PBE predicts that the (11-20) facet of TiO₂ in P6₂22, no. 180 (film thickness 9.5 Å) has a computed direct gap Eg,dir of 2.925 eV. In experiments on bulk TiO2 (anatase, I41/amd), the smallest direct gap is 3.5 eV. PBE predicts that the (11-20) facet of CdZnSeTe in P3m1, no. 156 (film thickness 8.6 Å) has a valence band maximum below the vacuum level of 5.53 eV. r2SCAN gives the (10-10) surface of TiCrAlC in P-3m1 (7.7 Å film) (remark: doubtful: it includes the strain energy of another functional's geometry) an E_surf of 2.94 J m-2. PBEsol predicts that the (11-20) facet of CoNi₂Si₆ in P-3m1, no. 164 (film thickness 5.6 Å) (remark: doubtful) has a density of states within about 0.2 eV of the Fermi energy of 0.473 states/eV per atom. RPBE+D3 gives a neutral N vacancy in zinc-blende GaN in F-43m (32-atom cell, Ga-rich) (remark: doubtful: it includes the strain energy of another functional's geometry) a defect formation energy of 2.72 eV. r²SCAN+D4 gives K₄BrCl₃ in Im-3m, no. 229 a formation energy from the elements of -2.16 eV/atom. HSE06 predicts that neutral Se on the Sn site in a sheet of SnSSe (biaxial strain ε∥ = +2.4%, cell size 36 atoms) (remark: doubtful) has a conduction band minimum below the vacuum level of 4.90 eV. PBE gives a vanadium atom occupying a W lattice site in C15 ZrW₂ (1 in every 16 substituted) a density of states within about 0.4 eV of the Fermi energy of 0.547 states/eV per atom. PBEsol+D3 gives a nanosheet of In₂SeS in P-3m1, no. 164 (3-layer slab) (remark: doubtful) a valence band maximum below the vacuum level of 5.71 eV. PBE predicts that Sc₂Pt in Pnma, no. 62 has a density of states within about 0.4 eV of the Fermi energy of 1.013 states/eV per atom. PBE predicts that Ta₂NbCN₂ in Amm2, no. 38 has a volume of 11.8 Å³ per atom. PBEsol gives a Sb atom occupying a Si lattice site (site 2 of 2) in CoNiSi₂ in Pmn2₁, no. 31 (doped with 25% antimony, biaxially strained by -1.5% in the ordered crystal's own (100) plane) a density of states within about 0.4 eV of the Fermi energy of 0.338 states/eV per atom. PET-OMAD-S (machine-learned potential) predicts that CuP₂ in P2₁/c, no. 14 has a volume of 15.6 Å³ per atom. In the lab, it shows a volume of 16.14 Å³/atom (diffraction). PBEsol predicts that YSc4N5 in I4/m has an a of 7.189 Å and a c of 4.566 Å. rev-vdW-DF2 predicts that a neutral missing I atom in GeBrI in P3m1, no. 156 (27-atom simulation cell) has an average outward movement of the atoms coordinating the defect site of -0.193 Å and a largest displacement of a host atom of 0.270 Å. PBE+D3(BJ) gives HfNCl in Pmmn an a of 3.476 Å, a unit cell dimension b of 4.120 Å and a c of 8.020 Å. r2SCAN gives a N atom occupying an O lattice site (site 5 of 5) in SiO₂ in C2, no. 5 (4.17% N-doped) (remark: doubtful) a maximum atom-resolved spin moment of 0.584 Bohr magnetons. PET-MAD-S 1.6 (machine-learned potential) predicts that Zr₃Ru₃VSi₂ in P-62m, no. 189 (remark: doubtful: the cell and its end members may not have kept one structure) has a ΔE_mix vs. P-62m ZrRuSi and P-62m ZrRuV of -41.67 meV/atom. PBE gives Ti₂IrPtSi₄ in Pm, no. 6 a density of states within about 0.4 eV of the Fermi energy of 0.466 states/eV per atom. MACE-MPA-0 (machine-learned potential) gives a neutral missing As atom in CuPt-ordered Ga₂PAs in R3m, no. 160 (28 atoms per supercell, pure elements as reference) a defect formation energy of 2.49 eV. LDA gives WSTe in P6₃mc, no. 186 a computed direct gap Eg,dir of 1.433 eV. LDA gives the (001) facet of ullmannite-type PdSbTe (film thickness 6.6 Å) a valence band maximum below the vacuum level of 4.99 eV. rev-vdW-DF2 predicts that neutral Ge on the Te site (next to 3 Sb) in Ge₂SbGaTe₅ in P3m1, no. 156 (36 atoms per supercell, pure elements as reference) has a defect formation energy of 0.76 eV. GFN1-xTB (tight binding) gives AlIn₂Ga₂P₅ in I-4m2, no. 119 a stiffness matrix element C44 of 42.14 GPa, a maximum phonon frequency at Γ (simulation cell) of 388.2 cm^-1 and a ΔE_mix vs. I-4m2 In₃Ga₂P₅ and I-4m2 Al₃Ga₂P₅ of -33.83 meV/atom.